Simulation summary

Measurements on unstrained AgGaS2 (I-42d) find a volume of 21.30 Å³/atom (diffraction).
Q: What does HSE06 hybrid DFT give for chalcopyrite silver gallium disulfide (I-42d) (+1.5% uniaxial strain parallel to [001])?
A: The volume is 22 Å³ per atom.

Task: estimate the HSE06 hybrid DFT result for Ca2IrB (R3m).
Answer: computed band gap 0.0 eV

Task: estimate the rVV10 result for InAlPAs (Pmm2).
Answer: computed band gap 0.7 eV

Task: estimate the DFT (PBEsol) result for In3Ga3AlAs7 (R3m).
Answer: formation energy -0.3 eV per atom

Task: estimate the DFT-LDA result for Ni3Ga2Ge (P-3m1).
Answer: density of states within about 0.2 eV of the Fermi level 0.333 states/eV per atom

Task: estimate the HSEsol result for NbPt (P4/nmm).
Answer: bulk modulus 249 GPa

Task: estimate the DFT (PBEsol) result for Al2BAs3 (Imm2) (+1% (100) biaxial strain, out-of-plane dimension fixed).
Answer: energy relative to the unstrained cell 2.675 meV/atom and mean in-plane stress, positive in tension 2.195 GPa

Q: What does r²SCAN+rVV10 give for PbSbO2Br (P21/m)?
A: The volume is 22 Å³ per atom.